{"compound": "Ag1 Al3", "space_group": "Pmmn", "system": "(010) surface, d_slab = 8.0 Å", "method": "DFT (r2SCAN)", "remark": "doubtful", "DOS near EF (about ±0.2 eV) [states/eV per atom]": 0.319}
{"compound": "Mg3Hf2TiN6", "system": "(100) film, about 13 Å thick (on the ordered crystal's own axes), with Mn for the outermost Mg", "method": "hybrid DFT (HSE06)", "remark": "doubtful", "E_vac − EF [eV]": 3.42}
{"compound": "Br2 I1 Tl1", "space_group": "P63/mmc", "method": "HSE06+SOC", "calculated widest band gap in the vicinity of the Fermi level [eV]": 2.459, "calculated HOMO-LUMO gap [eV]": 2.459}
{"compound": "Ca1 Mg2 Zn9", "space_group": "C2/m", "system": "Hg atom occupying a Zn lattice site (HgZn) (site 2 of 3), substituted fraction x = 1/27", "method": "DFT (r2SCAN)", "unit cell dimension a [Å]": 9.101, "unit-cell parameter b [Å]": 5.237, "lattice constant c [Å]": 8.934, "average distance from the dopant site to its 6 nearest neighbors [Å]": 2.717, "relative change in volume per atom [%]": 1.516}
{"compound": "Ba3 O9 Sr1 Ta2", "space_group": "P-3m1", "system": "Zn atom occupying a Ta lattice site (ZnTa), substituted fraction x = 1/4", "method": "r2SCAN+rVV10", "substitutional energy [eV]": 11.52}
{"compound": "Ti13Mo13Si2C24", "space_group": "P1", "system": "far pair", "method": "DFT (r2SCAN)", "remark": "doubtful: the reference from which the result counts may be unsound", "binding energy Eb of the defect pair (negative for attraction) [eV]": -1.487}
{"compound": "In6 S2 Se3 Te1", "space_group": "Cm", "system": "2D sheet, layer number N = 1", "method": "r2SCAN+D3(BJ)", "reciprocal of the direction-averaged inverse hole effective mass [m_e]": 0.316}
{"compound": "CdAs2", "space_group": "I4122", "system": "Re substituting for Cd, 1 in 8", "method": "optPBE-vdW", "remark": "doubtful: the moment doesn't fit the electron count, so bands are partly filled on this k-mesh", "total spin magnetic moment of the cell [Bohr magnetons]": 0.851, "largest local magnetic moment (spin contribution) [Bohr magnetons]": 0.491}
{"compound": "BaCu2Al3", "space_group": "Cmcm", "system": "neutral Cu vacancy, 24-atom cell", "method": "optPBE-vdW", "DOS near EF (about ±0.4 eV) [states/eV per atom]": 0.341}
{"compound": "γ-CsPbI3", "space_group": "Pnma", "system": "(010) surface, d_slab = 9.5 Å", "method": "DFT (r2SCAN)", "ionisation energy [eV]": 5.94, "expt.": "CsPbI3 (orthorhombic perovskite, Pnma): ionisation energy 6.25 eV (film, UPS with fitted band onset)"}
{"compound": "MgPdAuZn", "space_group": "F-43m", "method": "PET-OMat-S (machine-learned potential)", "lowest optical phonon frequency at Γ (imaginary shown as negative) [cm⁻¹]": 85.92}
{"compound": "Au6 Cu1", "space_group": "P4/mmm", "system": "neutral Au vacancy (VAu) (12-fold site), 28 atoms/cell", "method": "hybrid DFT (HSE06)", "DOS near EF (about ±0.4 eV) [states/eV per atom]": 0.216}
{"compound": "Mg2 S4 Se1 Zn3", "space_group": "I-4m2", "system": "(100) surface, d_slab = 7.8 Å", "method": "r2SCAN+D3(BJ)", "electron affinity χ [eV]": 3.32}
{"compound": "Ag3 Cu1 In1", "space_group": "Pnma", "system": "(100) surface, d_slab = 10.5 Å", "method": "DFT (LDA)", "E_vac − EF [eV]": 4.65}
{"compound": "Ca3 O5 Si1", "space_group": "P63mc", "system": "neutral Ca vacancy (VCa), 36 atoms/cell", "method": "DFT-PBEsol", "remark": "doubtful", "total spin magnetic moment of the cell [Bohr magnetons]": 0.000}
{"compound": "NaSe2", "space_group": "I-42d", "system": "Bi substituting for Se (4-fold site), 1 in 32", "method": "hybrid DFT (HSE06)", "calculated widest band gap in the vicinity of the Fermi level [eV]": 1.215, "calculated HOMO-LUMO gap [eV]": 0.000}
{"compound": "N3 W1 Y1", "space_group": "Ama2", "system": "(100) surface, d_slab = 3.7 Å", "method": "MACE-MPA-0 (machine-learned potential)", "E_surf [J m-2]": 1.11}
{"compound": "ζ-Cu10Sn3", "space_group": "P63/m", "method": "vdW-DF-C09", "remark": "doubtful: it includes the strain energy of another functional's geometry", "formation energy from the elements [eV per atom]": 0.03}
{"compound": "Ge3 Ru1 Sr1", "space_group": "P63/mmc", "method": "DFT (r2SCAN)", "remark": "doubtful: the average over energy may be far from the value at the Fermi level itself, and can even change the other way", "DOS near EF (about ±0.4 eV) [states/eV per atom]": 0.354}
{"compound": "Li1 O2 V1", "space_group": "I41/amd", "system": "neutral Li interstitial (Li_i), 32 atoms/cell", "method": "HSEsol", "remark": "doubtful: the run may have ended in a false, metastable or unconverged electronic or spin state", "total spin magnetic moment of the cell [Bohr magnetons]": 0.376, "largest local magnetic moment (spin contribution) [Bohr magnetons]": 1.707}
{"compound": "In4GaAs5", "space_group": "I-4", "system": "(100) surface, 9.5 Å film", "method": "DFT (r2SCAN)", "electron affinity χ [eV]": 3.79}
{"compound": "Al5 As1 N1 P3", "space_group": "Imm2", "system": "(100) surface, d_slab = 3.8 Å", "method": "HSE12s", "ionisation energy [eV]": 5.78}
{"compound": "In2AlP3", "space_group": "Cmc21", "system": "(010) surface, 10.5 Å film", "method": "HSE12s", "calculated energy gap [eV]": 1.87}
{"compound": "cubic SrTiO3", "system": "Ir atom occupying a Ti lattice site (IrTi), substituted fraction x = 1/8", "method": "DFT-PBEsol", "total spin magnetic moment of the cell [Bohr magnetons]": 1, "largest local magnetic moment (spin contribution) [Bohr magnetons]": 0.479}